DFT results

Crystal; Space group; System; observed; Method; Remark; Result
YAu2Sn; I4/mmm; -; -; r2SCAN; -; phonon-limited resistivity at 300 K 21.0 μΩ cm
MgSi4; I4/m; -; -; PBEsol; -; formation energy 0.19 eV/atom
Rb2SiP2; Ibam; -; -; r2SCAN; -; mean electron effective mass 0.62 m_e
Sc6Co3RuNi2; I4mm; -; -; r2SCAN; -; "density of states within about 0.4 eV of the Fermi level 0.434 states/eV per atom; spin polarisation near the Fermi level 13.54 %; highest zone-centre vibration of the computed cell 293.7 cm⁻¹; largest spin moment on one atom 1.178 μB; energy of mixing from Sc3Ru2Ni and Sc3Co2Ni in the P4/mmm structure 6.521 meV/atom"
GeS2 (germanium disulphide); I-42d; biaxial ε_∥ = +2.4%, (110) plane; -; MACE-MPA-0 (machine-learned potential); -; lowest optical phonon at the zone centre (negative if imaginary) 80.93 cm⁻¹
Pt4I3Br5; P1; -; -; r2SCAN+SOC; doubtful: it includes the strain energy of another functional's geometry; formation energy -0.36 eV/atom
YPd2ZnGa2; P-3m1; -; -; WC; doubtful: it includes the strain energy of another functional's geometry; formation energy -0.72 eV/atom
MgSnCl6; R-3; -; -; MACE-MPA-0 (machine-learned potential); -; "shear modulus (Hill average) 14.49 GPa; Young's modulus (Hill average) 32.14 GPa; elastic constant C11 25.85 GPa; elastic constant C12 -2.76 GPa; elastic constant C13 11.35 GPa; elastic constant C33 51.36 GPa"
LaIr3Cu2; P6/mmm; -; -; r2SCAN+rVV10; -; volume 16.5 Å³/atom
PbGe5Si2; Pmm2; -; -; HISS; doubtful; calculated band gap 0.85 eV
HgCd3STe3; P3m1; -; -; HSE06; -; mean electron effective mass 0.08 m_e
WMoS3Se; P3m1; at a pressure of 2 GPa; -; DD-r2SCANH; -; calculated band gap 1.05 eV
VRh; Cmmm; -; -; HSE06; -; "density of states within about 0.2 eV of the Fermi level 0.228 states/eV per atom; mean Fermi velocity 4.731 10⁵ m/s"
TiMoTe4; Pmmn; in the unit cell of ZrMoTe4; -; rVV10; without LO-TO splitting; highest zone-center phonon frequency 248 cm-1
LaCu2BiO2Se2; P4mm; -; -; HSE06; -; calculated smallest direct gap 1.066 eV
LaGd2Al3Te6; P1; -; -; PBEsol; -; formation energy -1.02 eV/atom
Ag2HgSiSe4; I-42m; [110]–[001] shear strain: +2.25%; -; PET-MAD-S 1.6 (machine-learned potential); without LO-TO splitting; highest zone-center phonon frequency 397 cm-1
TaRuRhAl; I-4m2; -; -; HSE06; -; "density of states within about 0.2 eV of the Fermi level 0.218 states/eV per atom; mean Fermi velocity 7.568 10⁵ m/s"
Ge2N2O; Cmc21; -; volume 13.68 Å³/atom (diffraction); SevenNet-0 (machine-learned potential); -; volume 14.3 Å³/atom
Mg4TeSe3; Pm-3m; -; -; HSE06; doubtful: it includes the strain energy of another functional's geometry; energy of mixing from MgSe and MgTe in the Fm-3m structure 44.84 meV/atom
Sc4Zr; I4/m; -; -; HSE06; -; volume 24.8 Å³/atom
Sc2LaCu; P4mm; -; -; PBEsol; -; formation energy -0.03 eV/atom
layered LiRhO2; -; -; a = 3.02, c = 14.3 Å (CsCl2I type); r2SCAN; -; "lattice constant a 3.042 Å; lattice constant c 14.05 Å; density 6.273 g/cm³; mean distance to the nearest neighbour 2.088 Å"
ZnTe; I4/m; -; ZnTe (cubic, F-43m): formation enthalpy -120 kJ/mol; HSE06; doubtful: it includes the strain energy of another functional's geometry; formation energy -0.49 eV/atom
ScV5; Cmmm; -; -; r2SCAN; -; density of states within about 0.2 eV of the Fermi level 1.512 states/eV per atom
HfWB2; Amm2; -; -; rSCAN; -; calculated band gap 0.00 eV
CdAl2Te4; P4/nbm; -; CdAl2Te4 (defect chalcopyrite, I-4): density 5.1 g/cm³ (structure uncertain); r2SCAN; -; "density 5.165 g/cm³; mean distance to the nearest neighbour 2.731 Å; lattice constant a 8.027 Å; lattice constant c 6.753 Å; mean distance from the Cd site to its 8 nearest neighbours 3.384 Å"
BaSr5Si2O10; Fmm2; -1.2% biaxial strain in the (001) plane; -; PBEsol; -; static dielectric constant 24.2
BSH; P21/m; on the lattice of BSF; -; DD-PBE0; -; calculated smallest direct gap 5.868 eV
Zr4Ti4SiGe3; I4mm; -; -; PET-OMAD-S (machine-learned potential); -; formation energy -0.83 eV/atom
Mg2CdZn2Te5; I-4m2; -; -; r2SCAN; -; volume 31.9 Å³/atom
Sc2SbSe; P4/mmm; -; -; HSE06; -; volume 22.8 Å³/atom